Q: What does PET-MAD-S 1.6 (machine-learned potential) give for tetragonal Hf1 O4 W1 [P4/mmm]?
A: The V/N is 10.3 Å3/atom.

Q: What does LAK give for orthorhombic Al1 As1 Ga1 In2 N3 [Amm2] (remark: doubtful: the cell isn't fully relaxed)?
A: The V/N is 16.5 Å3/atom.

Measurements on KTaO3 (Pm-3m) find a volume of 12.69 Å³/atom (298 K, diffraction).
Task: estimate the DFT (PBE) result for KTaO3 [Cmcm].
Answer: V/N 20.6 Å3/atom

In experiments on FeO (R-3m), the volume is 10.04 Å³/atom (12 K, diffraction).
Task: estimate the DFT (PBE) result for B8 FeO [P63/mmc] (remark: not the ground state).
Answer: V/N 9.9 Å3/atom

Q: What does MACE-MPA-0 (machine-learned potential) give for tetragonal In1 Pb4 Te5 [I4/mmm]?
A: The V/N is 34.7 Å3/atom.

Experimentally, LaAlO3 (Pm-3m) has a volume of 11.08 Å³/atom (diffraction).
Task: estimate the DFT (PBEsol) result for cubic LaAlO3 [Pm-3m].
Answer: V/N 10.7 Å3/atom

Task: estimate the DFT (r2SCAN) result for monoclinic ordered CdSe0.25Te0.75 [Cm] (biaxially strained by +2.4% in the (100) plane).
Answer: V/N 34.6 Å3/atom

Q: What does SevenNet-0 (machine-learned potential) give for orthorhombic Fe1 Mn1 Pd1 Pt1 [Pmmm] (at a pressure of 2.5 GPa)?
A: The V/N is 13.4 Å3/atom.

Q: What does DFT (r2SCAN) give for BaSrNiWO6 [F-43m] (+1.6% uniaxial strain along [001])?
A: The V/N is 12.8 Å3/atom.

Q: What does DFT (r2SCAN) give for orthorhombic C2 V1 W1 [Pmm2]?
A: The V/N is 9.9 Å3/atom.

Task: estimate the PBEsol+D3 result for KHS [P21/m].
Answer: V/N 21.7 Å3/atom

In the lab, unstrained ZrSiTe (P4/nmm) shows a volume of 21.66 Å³/atom (295 K, diffraction).
Task: estimate the PBE+D3(BJ) result for ZrSiTe [P4/nmm] (-0.5% biaxial strain in the (100) plane).
Answer: V/N 20.4 Å3/atom

Task: estimate the DFT (r2SCAN) result for In2Sn2O7 [Fd-3m] (at 6 GPa).
Answer: V/N 11.9 Å3/atom

Experiment gives P1 W1 (Pnma) at ambient pressure a volume of 14.39 Å³/atom (diffraction).
Q: What does PET-OMat-S (machine-learned potential) give for cubic P1 W1 [F-43m] (at a pressure of 10 GPa)?
A: The V/N is 18.8 Å3/atom.

Measurements on Zr2Fe (I4/mcm) find a volume of 19.01 Å³/atom (diffraction).
Task: estimate the DFT-LDA result for CuAl2-type Zr2Fe.
Answer: V/N 17.5 Å3/atom

Task: estimate the DFT (PBE) result for tetragonal O6 Pb1 Ru2 Sr1 [P4/mmm] (at a pressure of 2 GPa).
Answer: V/N 12.3 Å3/atom